Computed values

Compound & Space group & Case & measured & Functional & Calculated electronic band gap [eV] \\
\hline
β-Si3N4 & - & (0001) face, 5.9 Å thick layer & bulk Si3N4 (γ, spinel, Fd-3m): band gap 5.05 eV (direct) & HSE06 & 3.51 \\
Ga2S3 & R-3c & (11-20) surface, 9.3 Å film & bulk Ga2S3 (α): band gap 3.42 eV (77 K, transmission and reflectivity) & r2SCAN+D3(BJ) & 1.02 \\
WIrO4 & P2_1/c & (001) face, 5.2 Å thick layer & - & r2SCAN & 0.00 \\
α-CaF2 & - & (111) face, 12.7 Å thick layer & bulk CaF2 (Fm-3m): band gap 12.6 eV & HSE06@PBE & 8.67 \\
InTe & P6_3/mmc & - & InTe (P63/mmc): band gap 1.8 eV (film, 2 layers, scanning tunnelling spectroscopy) & HSE06 & 0.84 \\
Mn2P2As3BrCl2 & Cm & - & - & HSE06 & 0.00 \\
Ru & - & (0001)-oriented slab, approximately 8 Å thick & - & r2SCAN & 0.00 \\
LiAgF2 & I-42d & (110) face, 3.7 Å thick layer & - & HSE06@PBE & 4.54 \\
Ti4NbRu5 & P4/m & - & - & r2SCAN+rVV10 & 0.00 \\
r-BN & R3m & - & optical gap 5.95 eV (3-layer polytype, 8 K, micro-photoluminescence) & HSE06@PBE & 5.42 \\
Cu2Zn & I4/mmm & (100) surface, 6.6 Å film & - & PBEsol & 0.00 \\
rutile HfO2 & - & (100) face, 9.6 Å thick layer & bulk HfO2 (phase not stated): band gap 5.65 eV (300 K) & HSE06@PBE & 6.11 \\
NaBiTi2O6 & C2/m & - & Bi0.5Na0.5TiO3 (rhombohedral perovskite, R3c): band gap 3.3 eV & HSE06 & 4.07 \\
InGaS3 & C2/m & - & InGaS3 (P61): band gap 2.73 eV (imaging spectroscopic ellipsometry) & LDA & 0.36 \\
PbSnSSe & R3m & (11-20) face, 6.3 Å thick layer & - & PBE0@PBE & 1.26 \\
NiPtGeSi & Pmn2_1 & (100) face, 7.1 Å thick layer & - & PBEsol & 0.00 \\
Pb3Sn2S2Se3 & R-3m & (11-20) face, 8.6 Å thick layer & - & HSEsol & 1.55 \\
alpha-HfNCl & - & 2D sheet, 1L nanosheet & bulk HfNCl (β, R-3m): band gap 3.5 eV (indirect, approximate) & r2SCAN+rVV10 & 2.59 \\
InGa & Pm-3m & (110) surface, 10.0 Å film & - & r2SCAN & 0.00 \\
InAl3AsPSb2 & Pmm2 & - & - & GW (G0W0@PBE) & 1.02 \\
InGaO3 & R3c & - & InGaO3 (β-Ga2O3 type, C2/m): band gap 3.3 eV (approximate) & HSE06 & 3.40 \\
Ag & Fm-3m & (110) face, 5.7 Å thick layer & bulk Ag (Fm-3m): band gap 0 eV (a metal, no gap) & PBE & 0.00 \\
Al & - & (111)-oriented slab, thickness ~12 Å, Sn replacing the outermost Al atoms & - & LDA & 0.00 \\
InGa2ScO6 & Cm & - & - & PBE0+D3(BJ)-ATM & 4.83 \\
In2AlPSb2 & Cm & (010) face, 6.6 Å thick layer & - & HSE06 & 0.86 \\
AlN & Fm-3m & - & AlN (wurtzite, P63mc): band gap 6.2 eV (298 K) & LAK & 5.84 \\
AlCl3 & C2/m & sheet, 3 layers & - & HSE06@PBE & 6.78 \\
BaTaS3 & - & (10-10)-oriented slab, thickness ~12 Å, Te replacing the outermost S atoms & - & PBE & 0.00 \\
ordered Ga0.5Al0.5N & P3m1 & (11-20) face, 4.7 Å thick layer & - & HSE06@PBE & 2.82 \\
ordered W0.5Mo0.5Te2 & Cm & 2D sheet, 1L nanosheet & - & r2SCAN & 1.17 \\
FeNiTi2O6 & R3 & - & - & PBE & 0.00 \\
ScN & - & (001)-oriented slab, thickness ~9 Å, Al replacing the outermost Sc atoms & - & HSEsol & 1.51 \\